Calculations on KCu3O4 (P4/mmm) with r2SCAN+U yield a largest atomic moment of 0.62 μB, a magnetisation of 0.00 T and a lead of parallel spins over the best other order of -191 meV per magnetic atom.

Calculations on TlPb6BiNiSi6O21 (R-3) with DFT-r2SCAN (remark: the magnetic order is undecided) yield a largest atomic moment of 1.66 μB, a magnetisation of 0.04 T and a lead of parallel spins over the best other order of 0.0 meV per magnetic atom.

Calculations on Ni4VO4(PO4)F2 (Cc) with r2SCAN+U yield a largest atomic moment of 1.72 μB, a magnetisation of 0.00 T and a lead of parallel spins over the best other order of -6 meV per magnetic atom.

Calculations on GdScN2 (R-3m) with DFT-r2SCAN (remark: the magnetic order is undecided) yield a largest atomic moment of 6.90 μB, a magnetisation of 1.53 T and a lead of parallel spins over the best other order of 1 meV per magnetic atom.

With DFT-r2SCAN, we obtain for cubic BaFeO3 a largest atomic moment of 3.29 μB, a magnetisation of 0.76 T, a size of the spin polarisation at Fermi level of 98 % and a lead of parallel spins over the best other order of 14 meV per magnetic atom. When BaFeO3 (Pm-3m) is measured, the saturation moment per atom is 0.7 μB (cubic perovskite, powder, in a saturating field, magnetisation).

Calculations on Co3Cu (Pm-3m) with DFT-r2SCAN yield a largest atomic moment of 1.98 μB, a magnetisation of 1.51 T, a size of the spin polarisation at Fermi level of 72 % and a lead of parallel spins over the best other order of 164 meV per magnetic atom.

Calculations on CsMn4O8 (Cm) with DFT-r2SCAN yield a largest atomic moment of 3.18 μB, a magnetisation of 0.08 T and a lead of parallel spins over the best other order of -9 meV per magnetic atom.

With DFT-r2SCAN, we obtain for Li7Mn4As6 (Pmm2) a largest atomic moment of 4.05 μB, a magnetisation of 0.62 T, a size of the spin polarisation at Fermi level of 100 % and a lead of parallel spins over the best other order of 15 meV per magnetic atom.

With DFT-r2SCAN, we obtain for Li12Ca2La2Te3 (R-3m) a largest atomic moment of 0.28 μB, a magnetisation of 0.00 T, a size of the spin polarisation at Fermi level of 0.00 % and a lead of parallel spins over the best other order of -5 meV per magnetic atom.

With r2SCAN+U, we obtain for NiCrO3 (P-1) (remark: the magnetic order is undecided) a largest atomic moment of 1.69 μB and a magnetisation of 0.00 T.

Calculations on Hf5MoAl2 (R-3m) with DFT-r2SCAN yield a largest atomic moment of 0.72 μB, a magnetisation of 0.00 T, a size of the spin polarisation at Fermi level of 0.00 % and a lead of parallel spins over the best other order of -25 meV per magnetic atom.

With r2SCAN+U, we obtain for Na2PbNiO4 (C2/c) (remark: the magnetic order is undecided) a largest atomic moment of 1.71 μB, a magnetisation of 0.05 T and a lead of parallel spins over the best other order of 0.0 meV per magnetic atom.

With DFT-r2SCAN, we obtain for CoMn4N5 (I4/m) a largest atomic moment of 3.14 μB, a magnetisation of 0.00 T, a size of the spin polarisation at Fermi level of 0.00 % and a lead of parallel spins over the best other order of -94 meV per magnetic atom.

With r2SCAN+U, we obtain for CaCu3O4 (Pm-3n) a largest atomic moment of 0.59 μB, a magnetisation of 0.00 T and a lead of parallel spins over the best other order of -73.8 meV per magnetic atom.

With r2SCAN+U, we obtain for Ni5GeO4(BO3)2 (Pnma) a largest atomic moment of 1.70 μB, a magnetisation of 0.00 T and a lead of parallel spins over the best other order of -18.2 meV per magnetic atom.

Calculations on HfTi2TaN4 (P6_3/mmc) with DFT-r2SCAN (remark: the magnetic order is undecided) yield a largest atomic moment of 0.15 μB, a magnetisation of 0.00 T, a size of the spin polarisation at Fermi level of 0.00 % and a lead of parallel spins over the best other order of 0.0 meV per magnetic atom.